First-principles data

crystal & symmetry & case & theory & remark & result & experimental value \\
\hline
InAlAsSb & P3m1 & - & r²SCAN & - & lattice parameter along the a axis 4.321 Å; lattice parameter c 14.26 Å & - \\
LiAlSe2 & I-42d & (110) surface, 10.3 Å film & HSE06 & - & calculated minimum direct band gap 3.661 eV & bulk LiAlSe2 (Pna21): band gap 3.6 eV (powder, optical band gap) \\
SrCa6Mg2 & P4/mmm & - & optPBE-vdW & - & average DOS within approximately ±0.4 eV of the Fermi level 1.152 states/eV per atom & - \\
GaAl$_{7}$P$_{4}$As$_{4}$ & P1 & point defect v$_{\mathrm{P}}^{×}$ (site 1 of 4), 32-atom host supercell & r²SCAN & doubtful: the moment doesn't fit the electron count, so bands are partly filled on this k-mesh & net spin magnetisation per cell 0.500 Bohr magnetons; largest atomic spin magnetic moment 0.049 Bohr magnetons & - \\
CsTaSBr$_{4}$(100) slab & C2 & 11.3 Å slab & GGA-PBEsol & - & ionization energy 6.58 eV & - \\
V$_{2}$MnPd$_{8}$ & - & (100)-oriented film, ca. 13 Å thick, in the ordered crystal's own setting & HSE06 & - & average DOS within approximately ±0.2 eV of the Fermi level 0.298 states/eV per atom; spin polarisation near the Fermi level 14.02 %; largest atomic spin magnetic moment 4.472 Bohr magnetons & - \\
BaSrBiSbO$_{6}$ & R3 & point defect Rb$_{\mathrm{Ba}}$, 1/4 substitution & r²SCAN & - & energy of substitution 3.86 eV & - \\
TiAl$_{2}$ & Pmmn & point defect v$_{\mathrm{Ti}}^{×}$, Al-rich environment, 24 atoms per supercell & TPSS & doubtful: it includes the strain energy of another functional's geometry & formation energy E$_{f}$ 1.84 eV & - \\
HfTiZnGa & I$\bar{4}$m2 & point defect Zn$_{\mathrm{Ti}}^{×}$, 32-site supercell, all Δμ = 0 relative to the elemental phases & HSE06 & doubtful: it includes the strain energy of another functional's geometry & formation energy E$_{f}$ 0.53 eV & - \\
SrMg$_{3}$SnN$_{4}$ & Cm & point defect v$_{\mathrm{N}}^{×}$ (site 4 of 4), 27-site supercell, all Δμ = 0 relative to the elemental phases & SevenNet-0 (machine-learned potential) & - & formation energy E$_{f}$ 2.09 eV & - \\
Cd2ZnSe3 & P3m1 & (11-20) surface, 6.3 Å film & HSE06 & - & EA 3.75 eV & - \\
ZrW$_{2}$MoN$_{2}$(110) slab & P4mm & 8.5 Å slab & r2SCAN+rVV10 & - & specific surface energy 2.25 J/m^2 & - \\